Simulation summary

crystal; symmetry; case; method; remark; computed smallest direct band-gap energy E_g,dir [eV]; experiment
SnCsI₃; Pnma, no. 62; -; HSEsol; it relaxed far from the starting structure; 0.90; -
AgI; F-43m; -; HSE06, corrected for spin-orbit coupling; -; 2.23; band gap = 2.8 eV (zincblende)
Tl3TaS4; I-43m; -; PBE0; -; 4.10; band gap = 2.7 eV (optical absorption edge)
RbScSe₂O₆; P6₃mc, no. 186; r2SCAN-optimized structure; B3LYP; -; 6.23; optical gap = 4.9 eV (298 K, UV-vis diffuse reflectance)
CuAlTe2; I-42d; -; HSE06+D3; -; 2.26; band gap = 2.06 eV (approximate)
CdI2-type MnI₂; -; at the r2SCAN+U+rVV10 geometry; LC-ωPBE; -; 8.43; MnI2 (P-3m1): band gap = 4.4 eV (film, 1 layer, scanning tunnelling microscopy and spectroscopy)
wurtzite ZnS; P63mc; -; r²SCAN+D4; -; 2.83; band gap = 3.91 eV (2H, 2 K, gap at Gamma)
monoclinic Ga₂S₃; -; -; B3LYP; -; 2.95; band gap = 3.05 eV (monoclinic, single crystal, 300 K, thermoreflectance)
CuBa₂TeO₆; C2/m, no. 12; r2SCAN-optimized structure; PBE0; -; 4.32; -
In₂La₂BaS₇; Pbam, no. 55; r2SCAN-optimized structure; G0W0@r²SCAN; -; 2.60; -
marcasite-type RuAs2; Pnnm; -; r²SCAN0; -; 2.37; -
Ba2BiInS5; Cmc21; -; r²SCANh; -; 2.84; -
Bi₃CsSe₅; Pnma, no. 62; -; vdW-DF2; -; 0.98; -
O'3-NiNaO₂; C2/m, no. 12; -; PBE0; -; 3.43; -
SnGa₄Ba₄Se₁₂; P4̄2₁c, no. 114; -; HSE; -; 2.41; band gap = 2.16 eV (tetragonal)
VCuRb₂S₄; Fddd, no. 70; at the r2SCAN+rVV10 geometry; LC-ωPBE; -; 7.38; -
tetragonal BiOI; P4/nmm; on the r2SCAN+rVV10 structure; HISS; -; 2.98; smallest direct gap = 1.94 eV (298 K, optical absorption)
NaH₃Se₂O₆; P2₁/c, no. 14; -; r²SCAN; -; 4.90; optical gap = 4.95 eV (α, single crystal, 293 K, optical absorption edge)
cubic perovskite NbKO₃; -; -; revPBE; -; 2.16; -
Ba4Ge3S9Cl2; P63; on the r2SCAN+rVV10 structure; DD-r²SCANH with spin-orbit coupling; -; 4.62; band gap = 2.91 eV (hexagonal)
Rb2In2(Te4O10)(TeO3)2; P-1; -; optB86b-vdW; -; 2.98; -
Ga₅Ba₄LiSe₁₂; P4̄2₁c, no. 114; -; r²SCAN+D3; -; 2.47; -
Rb3Nb2AsSe11; Cc; -; PBE0; -; 2.78; -
OsSb2; Pnnm; on the r2SCAN structure; G0W0@HSE06; -; 1.25; -
rutile MgF2; P42/mnm; on the r2SCAN structure; HSE; -; 9.47; optical gap = 11.8 eV (single crystal)
CuSCN; Pbca; -; B3LYP; -; 3.91; CuSCN (rhombohedral beta-CuSCN, R3m): smallest direct gap = 3.84 eV (film, UV-vis absorption)
ZrSiO₄; I4₁/amd, no. 141; r2SCAN-optimized structure; PBE0; -; 7.51; -
orthorhombic YFeO3; Pnma; -; PBE0; -; 4.41; band gap = 2.6 eV (n-type electrode)
NaCeP2Se6; P21/c; on the r2SCAN+rVV10 structure; HSE; -; 2.91; -
RbTi2(PO4)3; R-3c; -; HSEsol; -; 4.58; -
CdSb; Pbca; -; HSEsol; -; 0.81; -
CdYCsSe₃; Cmcm, no. 63; -; HSEsol; -; 3.07; optical gap = 2.54 eV (for light along the 11.1 Å axis, at an unstated temperature, by optical absorption, on a single crystal)